| formula | symmetry | system | theory | V/N [Å^3/atom] | lab value |
|---|---|---|---|---|---|
| α-cristobalite germanium oxide | P4_12_12, #92 | +1.2% (001) biaxial strain | DFT-LDA | 14 | unstrained GeO2 (P42/mnm): volume 9.20 Å³/atom (diffraction) |
| Cs2Sn2Cl3Br3 | P4mm, #99 | +0.8% (110) biaxial strain | GGA-PBEsol | 37 | - |
| InBP2 | R3m, #160 | -3.6% (0001) biaxial strain | GGA-PBE | 18 | - |
| cupric sulfide (CuS) | P4_2/mmc, #131 | - | PET-OMat-S (machine-learned potential) | 18 | CuS (P63/mmc): volume 16.82 Å³/atom (55 K, diffraction) |